At the MACE-MPA-0 (machine-learned potential) level, Ca2 Cu3 Ga4 Ni1 (P-4m2, no. 115) shows an elastic stiffness coefficient c44 of 14.63 GPa, a Poisson's ratio from the Hill-averaged bulk and shear moduli of 0.371, a longitudinal acoustic velocity (polycrystalline average) of 3.919 km s⁻¹, a polycrystalline shear wave velocity of 1.774 km s⁻¹ and a Debye characteristic temperature from elastic data of 228.1 K. According to PET-MAD-S 1.6 (machine-learned potential), Al1 C2 Hf4 Se1 (P-6m2, no. 187) has an elastic stiffness coefficient c44 of 126.1 GPa, a Poisson's ratio from the Hill-averaged bulk and shear moduli of 0.181, a longitudinal acoustic velocity (polycrystalline average) of 5.170 km s⁻¹, a polycrystalline shear wave velocity of 3.227 km s⁻¹ and a Debye characteristic temperature from elastic data of 419.3 K. At the r²SCAN level, Co1 Fe1 Si1 (P6_3/mmc, no. 194) (remark: doubtful) shows an elastic stiffness coefficient c44 of 29.08 GPa, a Poisson's ratio from the Hill-averaged bulk and shear moduli of 0.360, a longitudinal acoustic velocity (polycrystalline average) of 6.365 km s⁻¹, a polycrystalline shear wave velocity of 2.976 km s⁻¹ and a Debye characteristic temperature from elastic data of 447.1 K. At the SevenNet-0 (machine-learned potential) level, Al3 As7 In2 Tl2 (R3m, no. 160) shows an elastic stiffness coefficient c44 of 16.12 GPa, a Poisson's ratio from the Hill-averaged bulk and shear moduli of 0.339, a longitudinal acoustic velocity (polycrystalline average) of 3.779 km s⁻¹, a polycrystalline shear wave velocity of 1.866 km s⁻¹ and a Debye characteristic temperature from elastic data of 206.2 K. According to SevenNet-0 (machine-learned potential), Ag2 Al1 Pd1 Sc4 (R-3m, no. 166) has an elastic stiffness coefficient c44 of 8.50 GPa, a Poisson's ratio from the Hill-averaged bulk and shear moduli of 0.432, a longitudinal acoustic velocity (polycrystalline average) of 4.112 km s⁻¹, a polycrystalline shear wave velocity of 1.424 km s⁻¹ and a Debye characteristic temperature from elastic data of 179.0 K. At the MACE-MPA-0+D3(BJ) (machine-learned potential) level, Ag1 Al1 Mg2 Se4 (I-42m, no. 121) shows an elastic stiffness coefficient c44 of 22.41 GPa, a Poisson's ratio from the Hill-averaged bulk and shear moduli of 0.365, a longitudinal acoustic velocity (polycrystalline average) of 4.250 km s⁻¹, a polycrystalline shear wave velocity of 1.957 km s⁻¹ and a Debye characteristic temperature from elastic data of 224.2 K. At the PBEsol level, LaCr2AlO6 (R3) (remark: not the ground state) shows an elastic stiffness coefficient c44 of 90.90 GPa, a maximum local spin moment of 2.473 μB, a Poisson's ratio from the Hill-averaged bulk and shear moduli of 0.299, a longitudinal acoustic velocity (polycrystalline average) of 7.396 km s⁻¹, a polycrystalline shear wave velocity of 3.962 km s⁻¹ and a Debye characteristic temperature from elastic data of 599.7 K. At the PBEsol level, L12 Cu3Al (Pm-3m, no. 221) shows an elastic stiffness coefficient c44 of 96.22 GPa, a Poisson's ratio from the Hill-averaged bulk and shear moduli of 0.342, a longitudinal acoustic velocity (polycrystalline average) of 5.422 km s⁻¹, a polycrystalline shear wave velocity of 2.659 km s⁻¹ and a Debye characteristic temperature from elastic data of 388.2 K. At the SevenNet-l3i5 (machine-learned potential) level, Ir1 O4 Sr2 (I4/mmm, no. 139) shows an elastic stiffness coefficient c44 of 46.47 GPa, a Poisson's ratio from the Hill-averaged bulk and shear moduli of 0.312, a longitudinal acoustic velocity (polycrystalline average) of 5.360 km s⁻¹, a polycrystalline shear wave velocity of 2.799 km s⁻¹ and a Debye characteristic temperature from elastic data of 384.4 K. According to MACE-MPA-0 (machine-learned potential), Al3 Ga3 N4 Sb2 (P3m1, no. 156) has an elastic stiffness coefficient c44 of 12.83 GPa, a Poisson's ratio from the Hill-averaged bulk and shear moduli of 0.315, a longitudinal acoustic velocity (polycrystalline average) of 4.690 km s⁻¹, a polycrystalline shear wave velocity of 2.437 km s⁻¹ and a Debye characteristic temperature from elastic data of 320.1 K. At the SevenNet-l3i5 (machine-learned potential) level, In3Ga4N4As3 (R3m) shows an elastic stiffness coefficient c44 of 27.42 GPa, a Poisson's ratio from the Hill-averaged bulk and shear moduli of 0.345, a Vickers hardness (empirical model) of 4.359 GPa, a longitudinal acoustic velocity (polycrystalline average) of 4.560 km s⁻¹, a polycrystalline shear wave velocity of 2.216 km s⁻¹ and a Debye characteristic temperature from elastic data of 281.6 K. According to vdW-DF-C09, rock-salt InP (at 1 GPa) has an elastic stiffness coefficient c44 of 26.22 GPa, a Poisson's ratio from the Hill-averaged bulk and shear moduli of 0.296, a longitudinal acoustic velocity (polycrystalline average) of 4.787 km s⁻¹, a polycrystalline shear wave velocity of 2.575 km s⁻¹ and a Debye characteristic temperature from elastic data of 311.1 K. Experimentally, InP (F-43m) at ambient pressure has a Poisson's ratio of 0.292 (isotropic average of measured elastic constants), a longitudinal speed of sound of 5.13 km/s and a Debye temperature of 425 K (quoted as acoustic-phonon Debye temperature, approximate). Experimentally, InP (zincblende, F-43m) at ambient pressure has a transverse speed of sound of 3.1 km/s (300 K). According to SevenNet-0 (machine-learned potential), Cd2 Se2 Te1 Zn1 (I-4m2, no. 119) has an elastic stiffness coefficient c44 of 17.89 GPa, a Poisson's ratio from the Hill-averaged bulk and shear moduli of 0.357, a longitudinal acoustic velocity (polycrystalline average) of 3.409 km s⁻¹, a polycrystalline shear wave velocity of 1.608 km s⁻¹ and a Debye characteristic temperature from elastic data of 174.2 K. According to SOGGA, Mg1 S5 Sn4 (I4/m, no. 87) (remark: doubtful: the cell is unstable against strain in DFT) has an elastic stiffness coefficient c44 of 5.67 GPa and a Poisson's ratio from the Hill-averaged bulk and shear moduli of 0.339. At the SevenNet-0 (machine-learned potential) level, ordered Zr0.2Ti0.8N (I4/mmm, no. 139) shows an elastic stiffness coefficient c44 of 85.87 GPa, a Poisson's ratio from the Hill-averaged bulk and shear moduli of 0.302, a longitudinal acoustic velocity (polycrystalline average) of 9.041 km s⁻¹, a polycrystalline shear wave velocity of 4.813 km s⁻¹ and a Debye characteristic temperature from elastic data of 737.1 K. At the PET-OMat-S (machine-learned potential) level, Ge1 In2 Mg1 N4 (I-42m, no. 121) shows an elastic stiffness coefficient c44 of 95.19 GPa, a Poisson's ratio from the Hill-averaged bulk and shear moduli of 0.281, a longitudinal acoustic velocity (polycrystalline average) of 6.197 km s⁻¹, a polycrystalline shear wave velocity of 3.418 km s⁻¹ and a Debye characteristic temperature from elastic data of 470.2 K. According to LDA, Fe1 H6 Pb2 (Fm-3m, no. 225) has an elastic stiffness coefficient c44 of 4.53 GPa, a median of the optical transition energies of 4.223 eV, a Poisson's ratio from the Hill-averaged bulk and shear moduli of 0.412, a longitudinal acoustic velocity (polycrystalline average) of 3.019 km s⁻¹, a polycrystalline shear wave velocity of 1.167 km s⁻¹ and a Debye characteristic temperature from elastic data of 180.8 K. At the EAM (force field) level, hcp Al (P63/mmc) shows an elastic stiffness coefficient c44 of 16.08 GPa, a Poisson's ratio from the Hill-averaged bulk and shear moduli of 0.363, a longitudinal acoustic velocity (polycrystalline average) of 6.574 km s⁻¹, a polycrystalline shear wave velocity of 3.045 km s⁻¹ and a Debye characteristic temperature from elastic data of 397.3 K. As measured, Al (Fm-3m) has a Poisson's ratio of 0.33 (cast), a longitudinal speed of sound of 6300 m/s (mean value) and a transverse speed of sound of 3.111 km/s (298 K, quasi-isotropic). As measured, Al (phase not stated) has a Debye temperature of 398 K (32.4 K, calorimetric, from T^3 law at one temperature). At the PET-OMat-S (machine-learned potential) level, Nb4Co3PtSi8 (I-42m) shows an elastic stiffness coefficient c44 of 116.0 GPa, a Poisson's ratio from the Hill-averaged bulk and shear moduli of 0.246, a longitudinal acoustic velocity (polycrystalline average) of 6.503 km s⁻¹, a polycrystalline shear wave velocity of 3.772 km s⁻¹ and a Debye characteristic temperature from elastic data of 513.3 K. At the PBEsol+D3(BJ) level, AgCN (P6mm) (remark: doubtful: it relaxed to a cell whose proportions differ from the given one's by over 8%) shows an elastic stiffness coefficient c44 of -0.63 GPa. According to PET-OMat-S (machine-learned potential), Ge4 Mn1 Ru3 (R3, no. 146) has an elastic stiffness coefficient c44 of 53.87 GPa, a Poisson's ratio from the Hill-averaged bulk and shear moduli of 0.303, a longitudinal acoustic velocity (polycrystalline average) of 5.039 km s⁻¹, a polycrystalline shear wave velocity of 2.679 km s⁻¹ and a Debye characteristic temperature from elastic data of 365.8 K. At the EAM (force field) level, Au7Ni2 (P-31m) shows an elastic stiffness coefficient c44 of 30.67 GPa, a Poisson's ratio from the Hill-averaged bulk and shear moduli of 0.403, a longitudinal acoustic velocity (polycrystalline average) of 3.481 km s⁻¹, a polycrystalline shear wave velocity of 1.404 km s⁻¹ and a Debye characteristic temperature from elastic data of 188.6 K. According to PET-OMat-S (machine-learned potential), ordered PbS0.2Se0.8 (I4/m, no. 87) has an elastic stiffness coefficient c44 of 13.39 GPa, a Poisson's ratio from the Hill-averaged bulk and shear moduli of 0.282, a longitudinal acoustic velocity (polycrystalline average) of 3.122 km s⁻¹, a polycrystalline shear wave velocity of 1.720 km s⁻¹ and a Debye characteristic temperature from elastic data of 184.9 K. At the PET-MAD-S 1.6 (machine-learned potential) level, InGa3N3Sb (P3m1) (remark: doubtful: the cell is unstable against strain in DFT) shows an elastic stiffness coefficient c44 of 7.70 GPa and a Poisson's ratio from the Hill-averaged bulk and shear moduli of 0.334. At the SevenNet-l3i5 (machine-learned potential) level, Ce2 H2 S1 Te1 (P-3m1, no. 164) shows an elastic stiffness coefficient c44 of 41.25 GPa, a Poisson's ratio from the Hill-averaged bulk and shear moduli of 0.288, a longitudinal acoustic velocity (polycrystalline average) of 4.255 km s⁻¹, a polycrystalline shear wave velocity of 2.320 km s⁻¹ and a Debye characteristic temperature from elastic data of 289.3 K. According to MACE-MPA-0 (machine-learned potential), Sn3CGe2 (P-4m2) has an elastic stiffness coefficient c44 of 33.50 GPa, a Poisson's ratio from the Hill-averaged bulk and shear moduli of 0.325, a Vickers hardness (empirical model) of 4.233 GPa, a longitudinal acoustic velocity (polycrystalline average) of 4.303 km s⁻¹, a polycrystalline shear wave velocity of 2.190 km s⁻¹ and a Debye characteristic temperature from elastic data of 252.2 K. At the MACE-MPA-0 (machine-learned potential) level, Cs1 Na1 P2 Zn2 (P4mm, no. 99) shows an elastic stiffness coefficient c44 of 4.54 GPa and a Poisson's ratio from the Hill-averaged bulk and shear moduli of 0.339. According to PET-OMat-S (machine-learned potential), K1 Li1 O4 W1 (I-4, no. 82) has an elastic stiffness coefficient c44 of 8.08 GPa, a Poisson's ratio from the Hill-averaged bulk and shear moduli of 0.371, a longitudinal acoustic velocity (polycrystalline average) of 3.080 km s⁻¹, a polycrystalline shear wave velocity of 1.397 km s⁻¹ and a Debye characteristic temperature from elastic data of 172.4 K. At the PET-MAD-S 1.6 (machine-learned potential) level, Ca4 Sn1 Te5 (I4/mmm, no. 139) shows an elastic stiffness coefficient c44 of 19.09 GPa, a Poisson's ratio from the Hill-averaged bulk and shear moduli of 0.239, a longitudinal acoustic velocity (polycrystalline average) of 4.015 km s⁻¹, a polycrystalline shear wave velocity of 2.353 km s⁻¹ and a Debye characteristic temperature from elastic data of 243.3 K. At the PBEsol level, Bi1 Ga1 H1 Rb1 (P3m1, no. 156) shows an elastic stiffness coefficient c44 of 12.67 GPa, a Poisson's ratio from the Hill-averaged bulk and shear moduli of 0.256, a longitudinal acoustic velocity (polycrystalline average) of 2.722 km s⁻¹, a polycrystalline shear wave velocity of 1.560 km s⁻¹ and a Debye characteristic temperature from elastic data of 171.8 K. According to PET-OMat-S (machine-learned potential), ZnCd5S2Te4 (P3m1) has an elastic stiffness coefficient c44 of 12.56 GPa, a Poisson's ratio from the Hill-averaged bulk and shear moduli of 0.336, a longitudinal acoustic velocity (polycrystalline average) of 3.377 km s⁻¹, a polycrystalline shear wave velocity of 1.680 km s⁻¹ and a Debye characteristic temperature from elastic data of 177.4 K. According to MACE-MPA-0 (machine-learned potential), Zn2GaPN4 (I-4) has an elastic stiffness coefficient c44 of 139.6 GPa, a Poisson's ratio from the Hill-averaged bulk and shear moduli of 0.267, a longitudinal acoustic velocity (polycrystalline average) of 7.112 km s⁻¹, a polycrystalline shear wave velocity of 4.009 km s⁻¹ and a Debye characteristic temperature from elastic data of 598.6 K.